Relaxed structures from a DFT study of Pd on B's site in BN (P63/mmc)

They can include metastable forms and reference structures, such as a clean host or a free molecule. Learned potentials proposed many of the starting structures, and made any amorphous part.

A periodic cell (B47N48Pd, charge -2, net moment 1 μB), relaxed in HSE06 with forces of up to 0.23 eV/Å left:
96
Lattice="3.7508 -6.4965 6.5286 -7.5016 0 6.5286 -5.001 -8.662 0" pbc="T T T"
B -3.723 -9.391 1.623
N -3.634 -8.006 1.563
N -3.75 -3.629 1.615
B -2.504 -2.917 1.615
B 0.007 -2.895 1.628
N -2.512 -1.487 1.643
N 0.008 -1.466 1.616
B -2.479 -7.258 1.738
B -1.258 -5.076 1.717
N -1.243 -3.631 1.652
B -1.264 -0.729 1.698
N -6.341 -8.015 1.833
N -2.497 -5.79 1.856
B -3.77 -5.044 1.975
N -4.986 -5.546 2.579
B -4.975 -5.774 4.209
N -4.972 -7.232 4.643
N -6.235 -5.047 4.717
N -3.708 -5.049 4.702
B -6.203 -7.934 4.763
B -3.744 -7.932 4.761
N -7.47 -7.217 4.835
N -2.474 -7.218 4.813
B -7.458 -5.766 4.827
B -2.484 -5.767 4.809
B -6.224 -3.628 4.823
B -3.718 -3.63 4.82
N -4.971 -2.89 4.825
B -3.724 -12.263 4.927
N -4.973 -11.549 4.926
N -2.479 -11.539 4.927
B -7.468 -10.106 4.91
B -4.974 -10.102 4.893
B -2.48 -10.098 4.912
N -8.722 -9.384 4.901
N -6.222 -9.386 4.895
N -3.726 -9.383 4.879
N -1.223 -9.378 4.915
B -8.711 -7.936 4.886
B -1.232 -7.933 4.884
N 0.028 -7.214 4.919
B 0.026 -5.77 4.927
N -1.22 -5.051 4.92
N 1.278 -5.048 4.927
B -1.223 -3.609 4.922
N -2.471 -2.888 4.92
B -4.968 -1.452 4.88
Pd -1.328 -13.347 7.146
B -3.738 -9.405 8.131
B -1.245 -9.402 8.141
N -3.744 -7.959 8.092
N -1.25 -7.959 8.108
B -4.988 -7.237 8.117
B -2.495 -7.24 8.104
N -4.996 -5.795 8.134
N -2.505 -5.797 8.133
B -6.248 -5.072 8.148
B -3.747 -5.076 8.129
N -6.237 -12.294 8.211
B -7.482 -11.575 8.181
N -9.97 -10.147 8.211
N -7.479 -10.133 8.191
N -4.987 -10.128 8.192
N -2.498 -10.118 8.167
B -8.731 -9.408 8.217
B -6.232 -9.408 8.176
N -6.227 -7.963 8.161
B -7.476 -7.241 8.208
B 0.003 -7.241 8.177
N -7.494 -5.795 8.19
B -1.255 -5.078 8.203
N -6.239 -3.632 8.156
N -3.734 -3.637 8.161
B -4.984 -2.913 8.176
B -4.973 -11.576 8.277
N -8.702 -7.966 8.264
N -0.03 -5.799 8.261
B -3.754 -13.765 8.382
N -3.739 -12.284 8.449
B -2.47 -11.53 8.548
B -7.456 -14.438 11.442
N -8.715 -13.706 11.422
N -6.215 -13.708 11.433
N -3.721 -9.38 11.44
B -3.719 -7.941 11.447
N -2.468 -7.217 11.421
B -8.717 -12.255 11.534
B -6.216 -12.26 11.455
N -7.461 -11.534 11.456
N -4.97 -11.542 11.455
B -7.472 -10.096 11.46
B -4.97 -10.102 11.454
N -6.221 -9.374 11.456
B -6.223 -7.933 11.459
N -4.969 -7.215 11.454
B -4.974 -5.772 11.476

A periodic cell (B47N48Pd, charge -3), relaxed in HSE06:
96
Lattice="3.7508 -6.4965 6.5286 -7.5016 0 6.5286 -5.001 -8.662 0" pbc="T T T"
N -3.751 -3.628 1.631
B -2.506 -2.911 1.633
B -1.268 -5.072 1.732
N -1.246 -3.627 1.673
B 0.005 -2.887 1.677
N -2.516 -1.482 1.658
N 0.009 -1.467 1.735
B -3.716 -9.379 1.77
N -6.329 -7.995 1.839
N -3.652 -8 1.85
B -2.495 -7.261 1.835
B -1.266 -0.713 1.75
N -2.505 -5.779 1.903
B -3.773 -5.034 2.05
N -4.996 -5.506 2.636
B -4.977 -5.76 4.222
N -4.971 -7.222 4.67
N -3.704 -5.043 4.738
B -6.2 -7.923 4.77
B -3.745 -7.924 4.766
N -7.468 -7.211 4.845
N -2.473 -7.211 4.84
B -7.459 -5.762 4.844
B -2.482 -5.76 4.836
N -6.239 -5.04 4.752
B -6.223 -3.622 4.83
B -3.717 -3.624 4.838
N -4.968 -2.887 4.827
B -3.731 -12.263 4.915
N -4.977 -11.538 4.936
N -2.482 -11.535 4.904
B -7.471 -10.096 4.917
B -4.976 -10.093 4.903
B -2.481 -10.095 4.911
N -8.722 -9.378 4.897
N -6.223 -9.376 4.904
N -3.726 -9.377 4.898
N -1.223 -9.374 4.913
B -8.715 -7.925 4.884
B -1.229 -7.925 4.893
N 0.029 -7.21 4.916
B 0.028 -5.76 4.926
N -1.221 -5.042 4.938
N 1.264 -5.036 4.908
B -1.224 -3.601 4.938
N -2.471 -2.879 4.935
B -4.976 -1.444 4.865
Pd -1.226 -13.929 6.769
B -3.738 -9.402 8.112
B -1.245 -9.398 8.14
N -6.231 -7.959 8.129
N -3.747 -7.956 8.069
N -1.253 -7.954 8.092
B -4.991 -7.231 8.091
B -2.498 -7.236 8.083
N -4.997 -5.79 8.105
N -2.504 -5.794 8.102
B -6.251 -5.068 8.14
B -3.747 -5.073 8.105
N -3.732 -3.634 8.135
N -6.233 -12.287 8.186
B -7.48 -11.571 8.157
N -9.965 -10.15 8.238
N -7.479 -10.128 8.171
N -4.987 -10.123 8.171
N -2.497 -10.114 8.161
B -8.733 -9.401 8.218
B -6.233 -9.403 8.15
B -7.481 -7.234 8.186
B 0.003 -7.234 8.164
N -7.5 -5.789 8.181
N -0.03 -5.792 8.228
B -1.253 -5.073 8.175
N -6.241 -3.629 8.17
B -4.984 -2.912 8.177
B -4.964 -11.573 8.257
N -8.703 -7.959 8.258
B -3.738 -13.759 8.354
N -3.731 -12.275 8.433
B -2.469 -11.524 8.585
N -8.72 -13.692 11.223
N -6.204 -13.697 11.426
B -8.725 -12.258 11.436
B -6.213 -12.262 11.444
N -7.467 -11.535 11.433
B -4.972 -10.098 11.446
N -6.225 -9.375 11.443
N -3.724 -9.38 11.422
B -6.216 -7.929 11.435
B -3.72 -7.938 11.406
N -4.973 -7.222 11.401
N -2.468 -7.224 11.383
B -7.477 -14.418 11.508
N -4.97 -11.536 11.459
B -7.474 -10.098 11.45
B -4.961 -5.753 11.517

A periodic cell (B47N48Pd, charge +3), relaxed in HSE06 with forces of up to 0.13 eV/Å left:
96
Lattice="3.7508 -6.4965 6.5286 -7.5016 0 6.5286 -5.001 -8.662 0" pbc="T T T"
B -3.733 -9.432 1.505
N -3.644 -7.999 1.468
B -2.45 -7.2 1.489
N -3.754 -3.589 1.511
B -2.499 -2.884 1.527
N -2.517 -1.447 1.535
N -2.495 -5.768 1.58
B -3.723 -5.019 1.591
B -1.244 -5.044 1.589
N -1.252 -3.605 1.58
B 0.001 -2.896 1.595
N 0 -1.446 1.61
B -1.267 -0.76 1.637
N -6.37 -8.007 1.834
N -4.999 -5.635 1.765
Pd -4.86 -7.283 2.712
B -3.75 -12.268 4.903
N -5.002 -11.544 4.922
N -2.5 -11.545 4.895
B -7.51 -10.106 4.923
B -2.493 -10.108 4.902
N -8.753 -9.379 4.891
N -1.25 -9.38 4.865
B -8.763 -7.939 4.918
B -1.243 -7.94 4.88
N -2.502 -7.213 4.928
N 0 -7.214 4.858
B -2.497 -5.763 4.939
B 0 -5.771 4.882
N -1.252 -5.048 4.901
N 1.249 -5.048 4.892
B -6.255 -3.595 4.912
B -3.752 -3.596 4.914
B -1.254 -3.604 4.91
N -5.002 -2.882 4.885
N -2.502 -2.882 4.901
B -5.005 -1.439 4.87
B -5.006 -10.109 4.963
N -6.256 -9.381 4.981
N -3.752 -9.379 4.952
B -6.287 -7.95 5.025
B -3.727 -7.95 5.015
N -7.51 -7.213 4.979
N -5.01 -7.209 4.984
B -7.51 -5.766 4.961
B -5.006 -5.734 5.017
N -6.257 -5.043 4.975
N -3.752 -5.045 4.96
N -9.985 -10.122 8.022
B -8.743 -9.389 8.046
N -8.728 -7.942 8.022
B -7.506 -11.548 8.134
N -7.499 -10.104 8.116
N -2.512 -10.084 8.104
B -6.253 -9.374 8.135
B -3.76 -9.369 8.128
B -1.259 -9.371 8.072
N -6.247 -7.933 8.126
N -3.756 -7.929 8.121
N -1.26 -7.931 8.08
B -7.487 -7.21 8.096
B -5.002 -7.208 8.148
B -2.508 -7.207 8.114
B -0.012 -7.215 8.089
N -7.5 -5.768 8.128
N -5.004 -5.768 8.15
N -2.509 -5.769 8.129
N -0.021 -5.773 8.127
B -6.25 -5.046 8.143
B -3.754 -5.049 8.143
B -1.267 -5.045 8.135
N -6.251 -3.606 8.127
N -3.749 -3.61 8.129
B -4.996 -2.899 8.095
B -3.796 -13.695 8.238
N -6.257 -12.266 8.157
B -5.015 -11.537 8.187
B -2.534 -11.515 8.211
N -5.006 -10.096 8.155
N -3.764 -12.259 8.253
B -7.503 -14.435 11.409
N -8.753 -13.711 11.424
N -6.254 -13.711 11.418
B -8.751 -12.266 11.416
B -6.254 -12.269 11.416
N -7.502 -11.546 11.402
N -5.002 -11.544 11.433
B -7.499 -10.104 11.389
B -5.002 -10.099 11.408
N -6.251 -9.38 11.384
N -3.752 -9.377 11.406
B -6.251 -7.937 11.384
B -3.752 -7.934 11.389
N -5.002 -7.213 11.393
N -2.502 -7.214 11.389
B -5.005 -5.771 11.41

A periodic cell (B47N48Pd, charge +2, net moment 1 μB), relaxed in HSE06 with forces of up to 0.44 eV/Å left:
96
Lattice="3.7508 -6.4965 6.5286 -7.5016 0 6.5286 -5.001 -8.662 0" pbc="T T T"
B -1.271 -0.773 1.45
B -2.504 -2.898 1.536
B -3.732 -9.43 1.644
N -3.755 -3.604 1.585
N -1.252 -3.61 1.595
B 0.001 -2.902 1.599
N -0.005 -1.448 1.586
B -2.463 -7.2 1.725
N -2.494 -5.768 1.726
B -3.727 -5.034 1.714
B -1.242 -5.049 1.655
N -3.638 -8.014 1.844
N -5.017 -5.639 1.846
Pd -5.167 -7.322 2.691
B -3.75 -12.274 4.89
N -2.5 -11.553 4.906
N -5.001 -11.546 4.897
B -7.51 -10.107 4.894
B -4.994 -10.113 4.937
B -2.49 -10.114 4.924
N -8.751 -9.381 4.88
N -6.248 -9.379 4.922
N -1.248 -9.387 4.901
B -8.763 -7.943 4.899
B -1.238 -7.945 4.91
N -7.498 -7.217 4.929
N -4.988 -7.209 4.935
N 0.001 -7.218 4.869
B -7.507 -5.765 4.943
B -2.493 -5.769 4.946
B 0 -5.776 4.875
N 1.248 -5.052 4.874
N -1.251 -5.049 4.896
B -6.255 -3.596 4.918
B -3.751 -3.596 4.92
B -1.251 -3.606 4.893
N -5.002 -2.884 4.9
N -2.5 -2.882 4.889
B -5.006 -1.441 4.881
N -3.745 -9.386 4.959
B -6.274 -7.951 4.998
B -3.711 -7.955 4.995
N -2.491 -7.216 4.96
B -4.995 -5.732 4.999
N -6.251 -5.047 4.963
N -3.745 -5.044 4.966
N -2.606 -14.49 7.928
B -3.813 -13.696 7.984
N 1.232 -7.956 7.979
B -0.016 -7.221 8.005
N -0.029 -5.775 7.99
N -6.258 -12.267 8.114
N -3.765 -12.264 8.122
B -7.506 -11.546 8.135
B -5.02 -11.537 8.127
N -9.988 -10.119 8.113
N -7.499 -10.102 8.144
N -5.005 -10.098 8.141
N -2.512 -10.082 8.109
B -8.743 -9.387 8.142
B -6.253 -9.376 8.149
B -3.762 -9.366 8.123
B -1.255 -9.375 8.102
N -6.249 -7.935 8.143
N -3.756 -7.929 8.128
N -1.257 -7.936 8.078
B -2.506 -7.21 8.112
N -2.509 -5.772 8.123
B -3.753 -5.05 8.148
B -1.274 -5.045 8.077
N -3.749 -3.61 8.139
B -4.995 -2.899 8.13
B -2.536 -11.509 8.177
N -8.739 -7.941 8.157
B -7.491 -7.213 8.163
B -5.002 -7.209 8.158
N -7.499 -5.771 8.175
N -5.003 -5.769 8.16
B -6.248 -5.049 8.167
N -6.252 -3.607 8.151
B -7.505 -14.438 11.415
N -8.754 -13.717 11.425
N -6.252 -13.717 11.423
B -8.75 -12.274 11.427
B -6.254 -12.274 11.425
N -7.501 -11.554 11.423
N -5 -11.551 11.434
B -7.498 -10.111 11.412
B -5.003 -10.104 11.413
N -6.251 -9.386 11.395
N -3.753 -9.382 11.413
B -6.252 -7.944 11.387
B -3.755 -7.939 11.396
N -5.003 -7.22 11.389
N -2.503 -7.218 11.406
B -5.005 -5.777 11.404

A periodic cell (B47N48Pd, charge +2, net moment 1 μB), relaxed in DD-RSH-CAM with forces of up to 0.21 eV/Å left:
96
Lattice="3.7508 -6.4965 6.5286 -7.5016 0 6.5286 -5.001 -8.662 0" pbc="T T T"
B -2.5 -2.894 1.541
N -2.523 -1.458 1.467
B -1.274 -0.775 1.468
B -3.728 -9.438 1.629
N -3.756 -3.592 1.575
N -1.251 -3.611 1.598
B 0 -2.901 1.604
N -0.004 -1.45 1.591
B -2.452 -7.202 1.698
N -2.496 -5.77 1.707
B -3.721 -5.022 1.686
B -1.246 -5.05 1.652
N -3.622 -8.022 1.787
N -5.013 -5.624 1.786
Pd -5.143 -7.306 2.638
B -3.749 -12.273 4.895
N -2.499 -11.551 4.904
N -5 -11.547 4.905
B -7.509 -10.108 4.909
B -4.996 -10.112 4.943
B -2.492 -10.112 4.922
N -8.752 -9.382 4.895
N -6.249 -9.38 4.936
N -1.248 -9.386 4.901
B -8.762 -7.944 4.91
B -1.241 -7.943 4.911
N -7.5 -7.217 4.939
N 0.001 -7.219 4.878
B -7.506 -5.766 4.945
B -2.495 -5.77 4.947
B 0 -5.775 4.885
N 1.248 -5.052 4.883
N -1.251 -5.05 4.902
B -6.254 -3.598 4.919
B -3.75 -3.598 4.923
B -1.251 -3.607 4.903
N -5.001 -2.885 4.905
N -2.5 -2.882 4.9
B -5.005 -1.443 4.892
N -3.746 -9.384 4.955
B -6.273 -7.951 5.003
B -3.718 -7.952 4.997
N -4.992 -7.211 4.956
N -2.494 -7.217 4.956
B -4.997 -5.738 5.001
N -6.251 -5.048 4.959
N -3.747 -5.045 4.963
N -2.615 -14.496 7.938
B -3.816 -13.699 8
B -0.019 -7.221 8.017
N -0.034 -5.776 8.004
N -6.258 -12.267 8.116
N -3.765 -12.264 8.122
B -7.506 -11.55 8.134
B -5.019 -11.539 8.128
N -9.982 -10.126 8.109
N -7.496 -10.107 8.144
N -5.006 -10.1 8.14
N -2.515 -10.076 8.1
B -8.74 -9.392 8.136
B -6.252 -9.378 8.149
B -3.765 -9.365 8.119
B -1.258 -9.37 8.096
N -8.73 -7.946 8.147
N -6.248 -7.937 8.145
N -3.76 -7.928 8.128
N -1.263 -7.932 8.08
B -2.512 -7.208 8.111
N -2.512 -5.77 8.121
B -3.756 -5.05 8.144
B -1.276 -5.045 8.08
N -3.75 -3.612 8.137
B -4.996 -2.903 8.129
B -2.54 -11.503 8.157
B -7.487 -7.213 8.159
B -5.005 -7.208 8.155
N -7.501 -5.771 8.172
N -5.006 -5.769 8.158
B -6.252 -5.049 8.165
N -6.253 -3.61 8.152
B -7.503 -14.439 11.417
N -8.753 -13.716 11.423
N -6.252 -13.717 11.428
B -8.749 -12.272 11.423
B -6.253 -12.274 11.426
N -7.5 -11.552 11.423
N -5 -11.55 11.435
B -7.498 -10.109 11.416
B -5.002 -10.104 11.418
N -6.251 -9.386 11.403
N -3.752 -9.382 11.417
B -6.252 -7.943 11.398
B -3.754 -7.939 11.405
N -5.003 -7.219 11.399
N -2.502 -7.219 11.414
B -5.006 -5.776 11.415

A periodic cell (B47N48Pd, charge +1), relaxed in DD-RSH-CAM with forces of up to 0.12 eV/Å left:
96
Lattice="3.7508 -6.4965 6.5286 -7.5016 0 6.5286 -5.001 -8.662 0" pbc="T T T"
B -2.5 -2.894 1.541
N -2.515 -1.459 1.463
B -1.266 -0.765 1.452
B -3.73 -9.43 1.628
N -3.751 -3.598 1.576
N -1.249 -3.61 1.598
B 0.003 -2.899 1.604
N -0.001 -1.451 1.587
B -2.459 -7.207 1.703
N -2.492 -5.77 1.711
B -3.724 -5.03 1.684
B -1.239 -5.049 1.651
N -3.629 -8.019 1.799
N -5.013 -5.633 1.779
Pd -5.163 -7.309 2.64
B -3.748 -12.273 4.885
N -2.499 -11.551 4.893
N -5 -11.547 4.902
B -7.508 -10.106 4.907
B -4.995 -10.111 4.944
B -2.492 -10.112 4.918
N -8.751 -9.382 4.89
N -6.248 -9.379 4.94
N -1.248 -9.385 4.899
B -8.76 -7.942 4.904
B -1.241 -7.944 4.911
N -7.497 -7.217 4.942
N 0.002 -7.219 4.875
B -7.506 -5.766 4.945
B 0.002 -5.775 4.879
N 1.25 -5.052 4.87
N -1.249 -5.049 4.9
B -6.253 -3.6 4.917
B -3.75 -3.599 4.924
B -1.25 -3.607 4.9
N -5.001 -2.885 4.903
N -2.5 -2.882 4.899
B -5.005 -1.441 4.885
N -3.746 -9.384 4.962
B -6.266 -7.947 5.017
B -3.722 -7.949 5.012
N -4.989 -7.21 4.996
N -2.493 -7.216 4.964
B -2.493 -5.769 4.95
B -4.995 -5.744 5.017
N -6.25 -5.049 4.964
N -3.746 -5.045 4.97
N -2.608 -14.493 7.887
B -3.806 -13.704 7.986
B -0.012 -7.221 8.019
N -0.03 -5.776 8.003
N -6.255 -12.268 8.117
N -3.762 -12.267 8.121
B -7.501 -11.547 8.133
B -5.015 -11.54 8.132
N -9.982 -10.123 8.106
N -7.495 -10.105 8.141
N -5.002 -10.099 8.142
N -2.512 -10.078 8.099
B -8.738 -9.387 8.135
B -6.25 -9.38 8.148
B -3.761 -9.365 8.121
B -1.253 -9.372 8.097
N -8.73 -7.942 8.146
N -6.244 -7.937 8.142
N -3.753 -7.928 8.128
N -1.254 -7.935 8.082
B -2.502 -7.212 8.112
N -5.002 -5.77 8.148
N -2.509 -5.773 8.119
B -3.752 -5.051 8.141
B -1.271 -5.047 8.081
N -6.247 -3.609 8.149
N -3.745 -3.612 8.134
B -4.991 -2.9 8.126
B -2.535 -11.507 8.152
B -7.487 -7.214 8.155
B -4.999 -7.209 8.15
N -7.497 -5.773 8.168
B -6.249 -5.05 8.159
B -7.505 -14.437 11.397
N -8.751 -13.716 11.384
N -6.25 -13.716 11.413
B -8.75 -12.277 11.404
B -6.253 -12.273 11.415
N -7.5 -11.552 11.41
N -5 -11.55 11.431
B -7.499 -10.11 11.409
B -5.001 -10.105 11.412
N -6.25 -9.386 11.397
N -3.751 -9.384 11.412
B -6.249 -7.942 11.391
B -3.752 -7.939 11.394
N -5.001 -7.219 11.386
N -2.501 -7.218 11.401
B -4.999 -5.775 11.393

A periodic cell (B47N48Pd, net moment 1 μB), relaxed in DD-RSH-CAM:
96
Lattice="3.7508 -6.4965 6.5286 -7.5016 0 6.5286 -5.001 -8.662 0" pbc="T T T"
B -1.256 -0.751 1.425
B -2.503 -2.891 1.532
B -3.713 -9.427 1.634
N -3.749 -3.589 1.578
N -1.254 -3.617 1.59
B -0.002 -2.898 1.584
N 0.004 -1.46 1.559
B -2.485 -7.238 1.737
N -2.51 -5.781 1.738
B -1.262 -5.061 1.658
B -3.761 -5.034 1.724
N -3.627 -8.052 1.85
N -5.036 -5.61 1.856
Pd -5.278 -7.375 2.749
B -3.747 -12.272 4.885
N -2.498 -11.551 4.891
N -4.999 -11.546 4.903
B -7.505 -10.104 4.917
B -2.493 -10.111 4.924
N -8.75 -9.381 4.899
N -1.247 -9.385 4.897
B -8.758 -7.94 4.919
B -1.241 -7.943 4.906
N 0.003 -7.218 4.866
B -2.493 -5.77 4.943
B 0.003 -5.774 4.872
N 1.251 -5.052 4.861
N -1.248 -5.049 4.894
B -6.252 -3.602 4.923
B -3.749 -3.6 4.923
B -1.248 -3.606 4.897
N -5 -2.884 4.905
N -2.498 -2.881 4.901
B -5.004 -1.441 4.889
B -4.993 -10.109 4.953
N -6.247 -9.378 4.962
N -3.745 -9.385 4.978
B -6.261 -7.944 5.032
B -3.721 -7.947 5.005
N -7.497 -7.216 4.968
N -4.983 -7.207 5.015
N -2.49 -7.215 4.963
B -7.503 -5.766 4.961
B -4.993 -5.744 5.012
N -6.25 -5.047 4.985
N -3.744 -5.043 4.972
N -2.593 -14.485 7.866
B -3.784 -13.699 7.959
N 1.241 -7.952 7.967
B -0.002 -7.212 7.998
N -0.023 -5.766 7.977
N -6.251 -12.266 8.1
N -3.76 -12.254 8.092
B -7.496 -11.548 8.121
B -5.004 -11.538 8.107
N -9.97 -10.144 8.086
N -7.488 -10.107 8.131
N -4.999 -10.093 8.126
N -2.516 -10.055 8.078
B -8.737 -9.392 8.128
B -6.245 -9.379 8.139
B -3.758 -9.354 8.104
B -1.249 -9.366 8.088
N -6.241 -7.935 8.139
N -3.752 -7.917 8.12
N -1.248 -7.925 8.068
B -4.998 -7.205 8.146
B -2.496 -7.207 8.102
N -5.004 -5.768 8.146
N -2.503 -5.77 8.111
B -3.749 -5.054 8.135
B -1.261 -5.044 8.065
N -6.248 -3.615 8.136
N -3.739 -3.619 8.125
B -4.987 -2.908 8.111
B -2.516 -11.491 8.165
N -8.725 -7.948 8.152
B -7.492 -7.219 8.157
N -7.504 -5.777 8.171
B -6.257 -5.052 8.155
B -7.504 -14.436 11.403
N -8.75 -13.716 11.38
N -6.25 -13.716 11.419
B -8.75 -12.276 11.408
B -6.252 -12.273 11.423
N -7.5 -11.552 11.409
N -4.999 -11.55 11.438
B -7.499 -10.109 11.408
B -5.001 -10.105 11.413
N -6.25 -9.386 11.391
N -3.75 -9.383 11.412
B -6.249 -7.942 11.385
B -3.751 -7.939 11.394
N -5 -7.219 11.378
N -2.5 -7.218 11.399
B -4.998 -5.774 11.392

A periodic cell (B47N48Pd, charge -1, net moment 2 μB), relaxed in DD-RSH-CAM with forces of up to 0.13 eV/Å left:
96
Lattice="3.7508 -6.4965 6.5286 -7.5016 0 6.5286 -5.001 -8.662 0" pbc="T T T"
N -3.637 -8.006 1.217
N -2.501 -5.773 1.52
N -3.756 -3.575 1.488
N -1.256 -3.607 1.541
B -2.512 -2.881 1.486
B -0.006 -2.877 1.544
N -2.531 -1.457 1.48
N -0.002 -1.447 1.505
B -1.264 -5.053 1.552
B -3.765 -5.018 1.594
B -1.286 -0.727 1.575
N -6.381 -8.023 1.794
N -4.994 -5.614 1.83
Pd -4.735 -7.386 2.779
B -3.751 -12.272 4.915
N -5.003 -11.549 4.933
N -2.502 -11.548 4.906
B -7.507 -10.104 4.923
B -2.5 -10.109 4.934
N -8.754 -9.382 4.887
N -1.252 -9.382 4.901
B -8.759 -7.938 4.898
B -1.249 -7.94 4.92
N -0.002 -7.216 4.887
B -7.507 -5.771 4.934
B 0 -5.773 4.904
N -1.252 -5.05 4.922
N 1.248 -5.051 4.893
B -6.255 -3.604 4.902
B -3.754 -3.605 4.921
B -1.253 -3.607 4.922
N -5.002 -2.886 4.888
N -2.503 -2.885 4.913
B -5.005 -1.441 4.87
B -5.006 -10.109 4.975
N -6.256 -9.385 4.985
N -3.754 -9.387 4.989
B -6.272 -7.943 5.004
B -3.745 -7.944 5.013
N -7.509 -7.215 4.956
N -2.5 -7.214 4.979
B -5.008 -5.755 5.004
B -2.5 -5.769 4.964
N -6.257 -5.046 4.962
N -3.751 -5.048 4.982
N -5.011 -7.212 5.066
B -11.223 -9.392 7.926
B -9.981 -7.24 7.936
N -9.979 -10.136 8.038
N -8.716 -7.947 8.049
N -7.495 -10.111 8.148
N -2.522 -10.07 8.12
B -8.742 -9.391 8.073
B -3.761 -9.37 8.149
B -1.263 -9.369 8.075
N -3.764 -7.927 8.148
N -1.272 -7.927 8.087
B -7.492 -7.217 8.118
B -2.514 -7.21 8.13
B -0.018 -7.214 8.068
N -7.503 -5.773 8.117
N -2.518 -5.77 8.144
N -0.041 -5.773 8.11
B -1.268 -5.051 8.143
B -6.261 -5.048 8.135
N -6.254 -3.611 8.11
B -4.997 -2.898 8.108
B -3.77 -13.733 8.236
N -6.257 -12.269 8.174
B -7.5 -11.552 8.161
B -4.994 -11.554 8.206
B -2.495 -11.522 8.25
N -5.007 -10.103 8.182
B -6.25 -9.384 8.166
N -6.246 -7.939 8.162
B -5.006 -7.21 8.165
N -5.011 -5.77 8.16
B -3.76 -5.053 8.16
N -3.75 -3.616 8.153
N -3.759 -12.267 8.266
B -7.507 -14.434 11.417
N -8.755 -13.713 11.384
N -6.253 -13.712 11.392
B -8.753 -12.274 11.418
B -6.255 -12.271 11.408
N -7.504 -11.548 11.403
N -5.003 -11.547 11.418
B -7.502 -10.107 11.412
B -5.003 -10.104 11.405
N -6.253 -9.382 11.395
N -3.753 -9.382 11.398
B -6.251 -7.938 11.405
B -3.752 -7.937 11.393
N -5.003 -7.216 11.393
N -2.502 -7.218 11.379
B -4.999 -5.771 11.412

A periodic cell (B47N48Pd, charge -2, net moment 1 μB), relaxed in DD-RSH-CAM with forces of up to 0.17 eV/Å left:
96
Lattice="3.7508 -6.4965 6.5286 -7.5016 0 6.5286 -5.001 -8.662 0" pbc="T T T"
N -3.628 -8.013 1.436
B -3.714 -9.39 1.589
B -2.5 -2.912 1.648
B 0.008 -2.891 1.644
N 0.011 -1.462 1.645
B -2.491 -7.259 1.671
B -1.261 -5.076 1.711
N -3.746 -3.621 1.675
N -1.242 -3.631 1.671
N -2.512 -1.483 1.672
N -2.509 -5.79 1.823
B -1.265 -0.729 1.768
N -6.345 -8.023 1.994
B -3.762 -5.035 2.03
N -4.98 -5.536 2.613
B -4.97 -5.765 4.219
N -4.968 -7.227 4.664
N -6.24 -5.043 4.732
N -3.699 -5.041 4.72
B -6.199 -7.93 4.762
B -3.743 -7.925 4.772
N -7.469 -7.214 4.846
N -2.471 -7.214 4.818
B -7.46 -5.764 4.837
B -2.48 -5.763 4.818
B -6.225 -3.625 4.832
B -3.714 -3.624 4.831
N -4.97 -2.888 4.834
B -3.723 -12.262 4.89
N -4.968 -11.545 4.914
N -2.473 -11.539 4.871
B -7.465 -10.102 4.912
B -4.971 -10.097 4.888
B -2.478 -10.094 4.881
N -8.72 -9.381 4.895
N -6.218 -9.383 4.899
N -3.722 -9.38 4.875
N -1.223 -9.376 4.893
B -8.708 -7.934 4.878
B -1.231 -7.929 4.875
N 0.029 -7.211 4.91
B 0.028 -5.767 4.915
N -1.215 -5.047 4.918
N 1.281 -5.045 4.9
B -1.219 -3.606 4.919
N -2.465 -2.883 4.925
B -4.966 -1.449 4.87
Pd -1.5 -13.608 7.046
N -3.742 -7.955 8.121
N -1.25 -7.955 8.146
B -4.987 -7.233 8.132
B -2.494 -7.235 8.13
N -4.995 -5.792 8.142
N -2.501 -5.793 8.14
B -6.248 -5.068 8.15
B -3.745 -5.075 8.133
N -6.231 -12.291 8.215
B -7.477 -11.572 8.178
N -9.965 -10.149 8.2
N -7.474 -10.13 8.185
N -4.983 -10.126 8.21
N -2.497 -10.109 8.235
B -8.728 -9.406 8.2
B -6.229 -9.405 8.18
B -3.737 -9.399 8.171
B -1.243 -9.396 8.202
N -8.706 -7.965 8.242
N -6.228 -7.96 8.169
B -7.48 -7.24 8.202
B 0.004 -7.238 8.207
N -7.495 -5.793 8.186
B -1.25 -5.075 8.208
N -6.238 -3.629 8.158
N -3.728 -3.636 8.159
B -4.979 -2.913 8.173
B -4.966 -11.574 8.294
N -0.027 -5.796 8.275
B -3.752 -13.767 8.452
N -3.731 -12.28 8.483
B -2.469 -11.52 8.622
N -8.708 -13.701 11.34
B -7.452 -14.438 11.391
N -6.214 -13.707 11.399
B -8.716 -12.251 11.408
B -6.217 -12.262 11.428
N -7.466 -11.535 11.411
B -7.474 -10.094 11.435
N -6.224 -9.375 11.45
N -3.724 -9.378 11.44
B -6.223 -7.933 11.443
B -3.72 -7.94 11.422
N -4.97 -7.218 11.418
N -2.468 -7.217 11.386
B -4.968 -5.774 11.448
N -4.975 -11.541 11.457
B -4.972 -10.101 11.454
